crystal	symmetry	case	observed	theory	remark	result
Si2Cl	#166	-	-	rev-vdW-DF2	-	V/N 23.4 Å3/atom
fluorite-type PtAl2	#225	-3.6% uniaxial strain parallel to [001]	-	GW (G₀W₀@PBEsol)	-	mean density of states in a window of roughly ±0.2 eV centred on EF 0.390 states/eV per atom; mean Fermi speed 9.883 10⁵ m/s
ordered Ga0.25In0.75As0.75Sb0.25	#8	-	-	DFT-PBEsol	-	ΔHf -0.18 eV per atom
NbTi2MoB4	#38	-	-	DFT-r2SCAN	-	intrinsic resistivity at 300 K 16.9 uOhm cm
MgCuZn2Se4	I-42m	on the lattice of MgAgZn2Se4	-	DFT-r2SCAN	-	mean nearest-neighbour distance 2.487 angstrom; mean distance between the copper site and the 4 closest atoms 2.457 angstrom
LaYPd2	#123	-	-	DFT (LDA)	-	mean density of states in a window of roughly ±0.2 eV centred on EF 0.851 states/eV per atom; mean Fermi speed 4.502 10⁵ m/s
Ga2BSb3	#44	-	-	DFT-HSE06	-	V/N 24.8 Å3/atom
fluorite CdF2	-	-2.25% axial strain along [111] at fixed cross-section	unstrained CdF2 (cubic fluorite, Fm-3m): band gap = 8.0 eV	DFT-HSE06	-	theoretical band gap Eg 5.24 eV
Cd6HgSe3Te4	#160	-	-	DFT-HSE06	-	unit cell dimension a 4.517 angstrom; length of lattice vector c 77.40 angstrom; ρ 5.909 g/cc; mean nearest-neighbour distance 2.735 angstrom
ordered HfTe0.25Se0.75	#5	-	-	PET-OMat-S (machine-learned potential)	-	polycrystalline transverse sound velocity 2.516 km s⁻¹; θD from elastic constants 304.1 K
Na3AgBr3I	Cm	-	-	DFT-PBEsol	-	polycrystalline transverse sound velocity 0.794 km s⁻¹; θD from elastic constants 82.27 K
VW3Se7Te	#156	-	-	HSE06+D3(BJ)	-	mean density of states in a window of roughly ±0.4 eV centred on EF 0.076 states/eV per atom; spin polarisation near the Fermi level 10.42 %; maximum atom-resolved spin moment 1.204 μB
Tl2CdPbBr6	#146	-	-	MS0	-	conduction-band effective mass 0.40 m_0
Hf2Al	I4/mcm	on the lattice of Hf2Si	-	DFT-r2SCAN	without LO-TO splitting	ω_max(Γ) 445 cm^-1
Ca2Sc2O5	C2/m	-	-	WC	doubtful	hole effective mass (harmonic mean over directions) 1.418 m_0
ordered ZnS0.25Se0.5Te0.25	#160	-	-	DFT-PBEsol	-	lowest ω_opt(Γ) (< 0 if imaginary) 37.96 cm^-1
B5PAsSb3	#160	(10-10) biaxial strain, ε = +0.75%	-	CHGNet 0.3.0 (machine-learned potential)	-	V/N 16.0 Å3/atom
ordered Ta1.5Nb0.5Cr	#123	-	-	DFT-HSE06	-	theoretical band gap Eg 0.00 eV
Ca2Pt2Ga	#71	-	-	DFT-PBEsol	-	mean density of states in a window of roughly ±0.2 eV centred on EF 0.424 states/eV per atom; arithmetic mean of the Voigt and Reuss shear moduli 38.80 GPa; polycrystalline Young's modulus (Hill) 101.7 GPa; polarization-averaged intraband plasma energy 4.471 eV; mean ρ0 × λ over crystal directions 15.98 10⁻¹⁶ Ω m²; Poisson's ratio νH in the Hill approximation 0.310
ordered Cd0.4Zn0.6Se0.6Te0.4	#160	-	-	DFT-PBEsol	-	ΔHf -0.49 eV per atom
Be2SnZn2Te5	#44	-	-	DFT-r2SCAN	-	conduction-band effective mass 0.55 m_0
KNa2SbS2Se2	#42	-	-	DFT-r2SCAN	-	conduction-band effective mass 0.94 m_0
SrTiF5	C2/c	at 3 GPa	-	PBEsol+DMFT	-	theoretical band gap Eg 1.67 eV
In2SnS	#166	-	-	DFT-r2SCAN	-	V/N 25.3 Å3/atom
Mn3Ni2	Immm	-	-	DFT-PBEsol	doubtful	magnetic moment 0.17 Bohr magnetons per atom
MgTl2Cl4	#12	-	-	TASK	-	hole effective mass (harmonic mean over directions) 1.141 m_0
CaAuAl	P-62m	-	-	DFT-PBEsol	-	bulk elastic modulus 73 GPa
NaAg2ScCl6	R-3	+1% uniaxial strain along [1-100]	-	DFT-PBEsol	-	lowest ω_opt(Γ) (< 0 if imaginary) 36.11 cm^-1; one-third of the trace of the high-frequency dielectric tensor 3.885; directionally averaged long-wavelength refractive index 1.971
Ca2NH	R3m	-	Ca2NH (Fd-3m): volume = 16.28 Å³/atom (293 K, diffraction)	PET-MAD-S 1.6+D3(BJ) (machine-learned potential)	-	V/N 15.9 Å3/atom
ordered In0.5Ga0.25Al0.25As0.75P0.25	#8	(001) biaxial strain, ε = +1%	-	DFT-PBEsol	-	E_strained − E_unstrained 1.704 meV/atom; mean in-plane stress (negative in compression) 1.098 GPa
Zr5Ag	P4/mmm	-	-	WC	-	theoretical band gap Eg 0.00 eV
CsCuCdSe2	#67	-	-	DFT-r2SCAN	-	unit cell dimension a 6.685 angstrom; b-axis length 14.69 angstrom; length of lattice vector c 6.118 angstrom; ρ 5.161 g/cc; mean nearest-neighbour distance 2.634 angstrom